When CuO in P42/mmc (-1.5% biaxial strain in the (001) plane) is calculated with LDA, the mean atomic volume is 10.2 A^3/atom. Measurements on unstrained CuO (C2/c) find a volume of 10.11 Å³/atom (diffraction).

When WMo₃N₂ in C2/m ((010) in-plane biaxial strain of -2%) is calculated with LDA, the mean atomic volume is 11.4 A^3/atom.

We ran SevenNet-0 (machine-learned potential) on P₂TaOsO₈ in I-4 and found that its mean atomic volume is 9.3 A^3/atom.

We ran PBE+D3(BJ) on GeSi₂O₆ in C222 and found that its mean atomic volume is 14.6 A^3/atom.

We ran PET-OMat-S (machine-learned potential) on Ba₃ZrTi₂O₉ in Cmm2 ((100) in-plane biaxial strain of +1.6%) and found that its mean atomic volume is 14.4 A^3/atom.

We ran vdW-DF-C09 on Cu₂ScGaO₄ in P-3m1 and found that its mean atomic volume is 11.8 A^3/atom.

When HfNbTi₂O₈ in Pmmm is calculated with MACE-MPA-0 (machine-learned potential), the mean atomic volume is 11.7 A^3/atom.

When InGa2Al2P5 in Cm is calculated with LDA, the mean atomic volume is 21.0 A^3/atom.

When B2 HfCo in Pm-3m (12 GPa) is calculated with MS2 (remark: not the ground state; doubtful), the mean atomic volume is 14.6 A^3/atom. In experiments on HfCo (Pm-3m) at ambient pressure, the volume is 15.84 Å³/atom (diffraction).

When trigonal Te in P3221 (-4.5% uniaxial strain along [1-100]) is calculated with LDA, the mean atomic volume is 30.4 A^3/atom. When unstrained Te (P3121) is measured, the volume is 33.94 Å³/atom (diffraction).

We ran LAK on Zr₄CoIr₃Sb₄ in P-43m and found that its mean atomic volume is 21.2 A^3/atom.

We ran PET-OMAD-S (machine-learned potential) on antifluorite dimagnesium germanide in Fm-3m and found that its mean atomic volume is 21.4 A^3/atom.